Within HSE06@PBE, O5 Sn1 W1 (space group No. 107) is found to have a computed lowest direct bandgap of 4.193 eV.

cubic BaTiO₃ was studied in r2SCAN meta-GGA, where its volume equals 12.7 Å³ per atom. Measurements on BaTiO3 (Pm-3m) find a volume of 13.14 Å³/atom (298 K, diffraction).